DFT results

iron orthosilicate olivine by revPBE (remark: in its own antiferromagnetic order) => magnetic moment per atom 0.0 Bohr magnetons per atom
A15 niobium-tin in Pm-3n by optB86b-vdW => longitudinal sound speed cl 4.93 km s⁻¹, transverse sound velocity 1.94 km s⁻¹, Debye temperature θD 247 K; vs measured: Debye temperature = 233.7 K (A15, partly tetragonal below about 40 K, 0 K, calorimetric, relaxation calorimetry)
Pb2VO2(SeO3)2Cl in P21 by r2SCAN0 => E_form -1.4 eV atom⁻¹
Rb3Ti3O(PO4)3(P2O7) in Pca21 by BLYP => volume 15 A^3/atom
AlSb in F-43m by r2SCAN0 => volume 29 A^3/atom; vs measured: volume = 28.86 Å³/atom (diffraction)
hcp Hf in P63/mmc by PBE0 => K0 115 GPa; vs measured: bulk modulus = 110 GPa (hexagonal)
Mg3Sb2 in P-3m1 by r2SCAN+rVV10, corrected for spin-orbit coupling => E_form -0.5 eV atom⁻¹; vs measured: formation enthalpy = -68 kcal/mol, or -0.59 eV/atom
Ba2GdInTe5 in Cmc21 by r2SCAN0 => cell parameter a 4.569 Å, b lattice parameter 20.525 Å, lattice constant c 14.281 Å; vs measured: a = 4.501, b = 20.064, c = 14.078 Å (153 K, diffraction, on the paper's own axes)
BaLa2In2Se7 (barium lanthanum indium selenide) in Pbam by AM05 => volume 27 A^3/atom
Ba2B6O9(OH)4 in P21 by LDA => computed bandgap energy 5.5 eV
rhombohedral neodymium aluminate by LDA => cell parameter a 5.277 Å, lattice constant c 12.741 Å; vs measured: a = 5.339, c = 12.999 Å (trigonal)
YIG garnet by revPBE+D3 => longitudinal sound speed cl 6.75 km s⁻¹, transverse sound velocity 3.57 km s⁻¹, Debye temperature θD 521 K; vs measured: longitudinal speed of sound = 7.2 km/s (garnet), transverse speed of sound = 3.886 km/s (garnet, 293 K, Hill average of single-crystal elastic constants, ultrasonic pulse), Debye temperature = 567 K (garnet, cubic, 293 K, from elastic constants, Hill average of single-crystal constants, ultrasonic pulse)
Cs2AgF4 (cesium silver fluoride) in Cmce by r2SCAN+rVV10 => cell parameter a 14.220 Å, b lattice parameter 6.371 Å, lattice constant c 6.370 Å
dwornikite (NiSO4·H2O) by PBEsol => volume 9 A^3/atom; vs measured: volume = 9.49 Å³/atom (113 K, diffraction)
spinel cadmium chromium sulfide by HSE06 => E_form -1.0 eV atom⁻¹
tetragonal cadmium phosphide by r2SCAN+rVV10 => volume 23 A^3/atom; vs measured: Cd3P2 (Pn-3m): volume = 22.25 Å³/atom (diffraction)